[r2SCAN+rVV10] MoPb6KS24 (space group Pm): energy of formation = -0.3 eV per atom
[r2SCAN meta-GGA] Ti8Hg4Mg8O11 (space group P-3m1): energy of formation = -2.1 eV per atom
[r2SCAN meta-GGA] Pd3B (space group P6322): volume = 13 Å³ per atom [measured: Pd3B (Pnma): volume 12.49 Å³/atom (diffraction)]
[DFT (PBEsol)] stannite CdAg2GeSe4: bulk modulus = 55 GPa